First-principles data

compound & space group & case & measured & functional & remark & result \\
\hline
O$_5$Ta$_2$ & C2/m, No. 12 & (001) slab, 10.3 Å thin film & - & LDA & - & mean nearest-neighbour distance 1.901 Å; slab thickness between the outermost nuclei 9.147 Å; closest atom–atom distance 1.859 Å \\
TaAl & P4/mmm & (110) surface, 11.9 Å film & - & GGA-PBE & - & work function 4.15 eV \\
WGeSi & I4mm & - & - & r²SCAN & - & density of states N(E) averaged over approximately E$_F$ ± 0.4 eV 0.156 states/eV per atom \\
S$_3$Se$_4$Sn$_4$Te & P3m1, No. 156 & sheet, number of layers: 2 & - & optB86b-vdW & - & m$_h$* (harmonic average over directions) 0.414 m_0 \\
InSSe$_2$Y & - & Ca substitutional on Y (Ca$_\text{Y}$) in a sheet, 14.3% Ca-doped & - & GGA-PBEsol & - & thickness excluding van der Waals radii 6.362 Å; average of the 3 shortest interatomic distances from the doping site 2.663 Å; ΔA$_{atom}$/A$_{atom}$ -0.485 % \\
O3-CrNaO$_2$ & R$\bar{3}$m, No. 166 & neutral Cr-site vacancy (V$_\text{Cr}$), calculated in a cell of 28 atoms & - & r²SCAN & not the ground state & average outward displacement of the defect's nearest neighbors 0.216 Å; largest displacement magnitude among host-lattice atoms 0.243 Å \\
InN$_3$Sc$_2$ & P2$_1$/m, No. 11 & - & - & GGA-PBEsol & - & cell volume per atom 11.6 Å3/atom \\
GeSSb$_2$Te$_3$ & R3m, No. 160 & sheet, 1 layer thick & - & rev-vdW-DF2 & - & mean nearest-neighbour distance 2.911 Å; thickness excluding van der Waals radii 10.69 Å; a 4.150 Å \\
HfSSe & P6$_3$mc, No. 186 & sheet, number of layers: 3 & - & PBE+D3(BJ) & doubtful & ionization energy 6.01 eV \\
CHf$_2$N & Pmmn, No. 59 & (010) slab, 9.2 Å thin film & - & GGA-PBEsol & doubtful: it includes the strain energy of another functional's geometry & E$_{surf}$ 1.83 J/m2 \\
Ge$_2$IrNi & Pmn2$_1$, No. 31 & - & - & revPBE & doubtful: it includes the strain energy of another functional's geometry & heat of formation -0.25 eV/atom \\
CMoW & Pna2$_1$, No. 33 & (010) slab, 6.1 Å thin film & - & optB88-vdW & - & work function 4.44 eV \\
Mn & P4$_1$32, No. 213 & (001) slab, 7.4 Å thin film & - & LDA & doubtful & density of states N(E) averaged over approximately E$_F$ ± 0.2 eV 1.571 states/eV per atom \\
ordered SrSe$_{0.5}$S$_{0.5}$ & P4/mmm, No. 123 & (110) slab, 15.5 Å thin film & - & GGA-PBE & - & E$_{surf}$ 0.35 J/m2 \\
ordered Zn$_{0.25}$Cd$_{0.75}$Te & Pm$\bar{3}$m, No. 221 & - & - & PET-OMAD-S (machine-learned potential) & - & VRH shear modulus G 21.81 GPa; Hill-averaged Young's modulus 58.37 GPa; maximum phonon frequency at Γ (simulation cell) 142.3 cm^-1; isotropic Poisson ratio (VRH) 0.338; longitudinal wave speed c$_L$ in a polycrystal 3.498 km/s; polycrystalline transverse sound velocity 1.731 km/s \\
Bi$_2$O$_2$Se & I4/mmm, No. 139 & (101) slab, 11.1 Å thin film & - & GGA-PBEsol & - & CBM depth below vacuum 3.28 eV \\
HfSi$_8$Ti$_2$Zr & Cm, No. 8 & Mg substitutional on Ti (Mg$_\text{Ti}$), sublattice concentration 1/4 & - & PET-OMat-S (machine-learned potential) & - & substitution energy E$_{sub}$ 2.69 eV \\
Ta & Im$\bar{3}$m, No. 229 & (110) slab, 7.0 Å thin film & work function = 4.95 eV (bcc, single crystal, (110) face) & GGA-PBEsol & - & work function 4.88 eV \\
Al$_2$GaInP$_4$ & Cm, No. 8 & - & - & GGA-PBE & - & m$_h$* (harmonic average over directions) 0.332 m_0; maximum phonon frequency at Γ (simulation cell) 415.8 cm^-1; alloy formation enthalpy from the Cm parent compounds InGa$_3$P$_4$ and InAl$_3$P$_4$ 0.923 meV per atom \\
Sc2In2AlN5 & C2/m & (100) surface, 13.7 Å film & - & PET-OMat-S (machine-learned potential) & - & E$_{surf}$ 2.20 J/m2 \\
NbSe$_4$W & Pmn2$_1$, No. 31 & sheet, number of layers: 2 & - & LDA & - & density of states N(E) averaged over approximately E$_F$ ± 0.2 eV 0.402 states/eV per atom \\
Cl$_6$CoSn & R3, No. 146 & sheet, 1 layer thick & - & rev-vdW-DF2 & - & computed bandgap energy 0.00 eV \\
ordered Mg$_{0.2}$Zn$_{0.8}$O & Cm, No. 8 & Al substitutional on Zn (Al$_\text{Zn}$) (site 3 of 4), sublattice concentration 1/12 & Mg0.2Zn0.8O (wurtzite, P63mc): band gap = 3.58 eV (film, 300 K, UV-Vis transmittance and reflectance) & vdW-DF-cx & - & computed max. energy gap near E$_F$ 1.122 eV; computed occupied-unoccupied gap 0.000 eV \\
Sn2SbS2I3 & Cmc21 & - & - & rev-vdW-DF2 & - & cell volume per atom 31.9 Å3/atom \\